First-principles data

formula	symmetry	system	theory	remark	result	lab value
trigonal Cd2AsBr	P3m1, No. 156	(0001) biaxial strain, ε = +0.5%	DFT-PBEsol	-	a-axis length 4.465 Å; cell parameter along the c axis 7.102 Å; crystallographic density D<sub>x</sub> 5.141 g cm⁻³; mean nearest-neighbour distance 2.633 Å; shortest Cd nearest-neighbour distance 2.539 Å; longest Cd bond length in the first coordination shell 2.584 Å	-
zirconia	I4/m	-	DFT-PBEsol	-	a-axis length 9.247 Å; cell parameter along the c axis 3.983 Å; crystallographic density D<sub>x</sub> 4.805 g cm⁻³; mean nearest-neighbour distance 1.989 Å	ZrO2 (phase not stated): density 5.9 g/cm³ (ceramic, given as specific gravity)
glaserite-type K3NaSe2O8	P-3m1	+1.5% uniaxial strain along [1-100]	DFT-r2SCAN	-	a-axis length 5.899 Å; cell parameter along the c axis 7.466 Å; crystallographic density D<sub>x</sub> 3.177 g cm⁻³; mean nearest-neighbour distance 1.914 Å; shortest Na nearest-neighbour distance 2.350 Å; longest Na bond length in the first coordination shell 2.391 Å	unstrained K3NaSe2O8 (P-3m1): a = 5.906, c = 7.552 Å (diffraction)
Mo2Ta3N5	R-3m	at 20 GPa	DFT-r2SCAN	-	a-axis length 3.092 Å; cell parameter along the c axis 36.03 Å; crystallographic density D<sub>x</sub> 13.44 g cm⁻³; mean nearest-neighbour distance 2.136 Å; Mo-site bond length averaged over the 6 nearest neighbours 2.172 Å	-
ordered Mg<sub>0.25</sub>Cd<sub>0.25</sub>Hg<sub>0.5</sub>Te	Pmm2	-1.5% uniaxial strain along [001]	DFT-r2SCAN	-	a-axis length 4.669 Å; b lattice parameter 9.328 Å; cell parameter along the c axis 6.410 Å; crystallographic density D<sub>x</sub> 6.236 g cm⁻³; mean nearest-neighbour distance 2.816 Å; shortest Hg nearest-neighbour distance 2.843 Å	-
zircon-type scandium phosphate	I4<sub>1</sub>/amd	-1.5% uniaxial strain along [110]	DFT-PBEsol	-	a-axis length 6.565 Å; cell parameter along the c axis 5.798 Å; crystallographic density D<sub>x</sub> 3.720 g cm⁻³; mean nearest-neighbour distance 1.644 Å; shortest Sc nearest-neighbour distance 2.144 Å; longest Sc bond length in the first coordination shell 2.254 Å	unstrained ScPO4 (I41/amd): a = 6.573, c = 5.792 Å (powder X-ray diffraction); unstrained ScPO4 (pretulite, I41/amd): density 3.71 g/cm³ (calculated from X-ray cell)
CaBSnN	P4/nmm	-	DFT-PBEsol	-	a-axis length 4.019 Å; cell parameter along the c axis 8.501 Å; crystallographic density D<sub>x</sub> 4.441 g cm⁻³; mean nearest-neighbour distance 1.934 Å	-
TiPdSi2	P21/m	-	DFT-PBEsol	-	a-axis length 4.869 Å; b lattice parameter 3.518 Å; cell parameter along the c axis 6.869 Å; crystallographic density D<sub>x</sub> 5.951 g cm⁻³; mean nearest-neighbour distance 2.420 Å; lattice angle β of the conventional cell 93.36 °	-
Hf<sub>4</sub>CN<sub>2</sub>	Cmme	+1.6% biaxial strain in the (001) plane	DFT-PBEsol	-	a-axis length 6.492 Å; b lattice parameter 9.239 Å; cell parameter along the c axis 6.304 Å; crystallographic density D<sub>x</sub> 13.25 g cm⁻³; mean nearest-neighbour distance 2.231 Å; shortest C nearest-neighbour distance 2.262 Å	-
Ba<sub>2</sub>LaNbO<sub>6</sub>	C2/m	+1.5% biaxial strain in the (010) plane	DFT-r2SCAN	-	a-axis length 10.69 Å; b lattice parameter 6.011 Å; cell parameter along the c axis 6.260 Å; crystallographic density D<sub>x</sub> 6.086 g cm⁻³; mean nearest-neighbour distance 2.197 Å; shortest La nearest-neighbour distance 2.387 Å	-
Sr3Co8Al	P63/mmc	-	DFT-PBE	-	a-axis length 5.344 Å; cell parameter along the c axis 16.17 Å	-
theta-CuGa<sub>2</sub>	-	+4.5% biaxial strain in the (001) plane	DFT (LDA)	-	a-axis length 2.915 Å; cell parameter along the c axis 5.499 Å; crystallographic density D<sub>x</sub> 7.212 g cm⁻³; mean nearest-neighbour distance 2.503 Å; shortest Ga nearest-neighbour distance 2.476 Å; longest Ga bond length in the first coordination shell 2.915 Å	unstrained CuGa2 (θ, tetragonal, P4/mmm): a = 2.83, c = 5.839 Å
Ho<sub>2</sub>V<sub>2</sub>O<sub>7</sub> pyrochlore	-	-	PBE+U	-	a-axis length 10.08 Å	-
Se<sub>5</sub>S	P1	+2% uniaxial strain along [001]	r2SCAN+D3(BJ)	doubtful	a-axis length 4.241 Å	-
cubic zinc selenide	-	+2% uniaxial strain along [111]	DFT-PBEsol	-	a-axis length 5.658 Å; crystallographic density D<sub>x</sub> 5.295 g cm⁻³; mean nearest-neighbour distance 2.446 Å; shortest Se nearest-neighbour distance 2.446 Å; longest Se bond length in the first coordination shell 2.463 Å; strain averaged over the two transverse directions -0.478 %	unstrained ZnSe (F-43m): a = 5.668 Å (300 K); unstrained ZnSe (zincblende, F-43m): density 5.262 g/cm³
nickel chromate	Cmcm	-	DFT (LDA)	-	a-axis length 5.384 Å; b lattice parameter 7.864 Å; cell parameter along the c axis 5.933 Å; crystallographic density D<sub>x</sub> 4.619 g cm⁻³; mean nearest-neighbour distance 1.693 Å; shortest Ni nearest-neighbour distance 1.871 Å	a = 5.484, b = 8.22 Å (powder, X-ray diffraction, on the paper's own axes)